DFT results

BaAuSn2Ge (space group No. 107) by DFT (r2SCAN) → bulk modulus 60 GPa
Ba3AlO4 (space group No. 62) by DFT (r2SCAN) → bulk modulus 63 GPa
Cr4Zn2CN (space group No. 164) by DFT (r2SCAN) → bulk modulus 136 GPa
TiMn4Al3 (space group No. 123) by DFT (r2SCAN) → bulk modulus 91 GPa
C26H26Cu2N8O8 (space group P-1) by r2SCAN+rVV10 → bulk modulus 18 GPa
Zr6RhTe2 (space group No. 189) by DFT (r2SCAN) → bulk modulus 122 GPa
MnH2CPO6 (space group C2/m) by r2SCAN+U → bulk modulus 59 GPa
PdAg4Zn5 (space group No. 123) by DFT (r2SCAN) → bulk modulus 115 GPa
Sr3Zn4In2 (space group No. 12) by DFT (r2SCAN) → bulk modulus 39 GPa
Ruddlesden-Popper Sr2SnO4 (space group No. 139) by DFT (r2SCAN) → bulk modulus 126 GPa [measured: bulk modulus 122 GPa (powder, synchrotron XRD in a diamond anvil cell)]
Mg3PdGa2Al3 (space group P-62m) by DFT (r2SCAN) → bulk modulus 76 GPa
La2CuZn3Ga4 (space group No. 115) by DFT (r2SCAN) → bulk modulus 83 GPa
Zn2FeSbO6 (space group No. 146) by r2SCAN+U → bulk modulus 199 GPa
IrBi2 (space group No. 14) by r2SCAN+rVV10 → bulk modulus 108 GPa
TlGa(SeO4)2 (space group C2/m) by DFT (r2SCAN) → bulk modulus 39 GPa
Hf4C2N (space group No. 12) by DFT (r2SCAN) → bulk modulus 206 GPa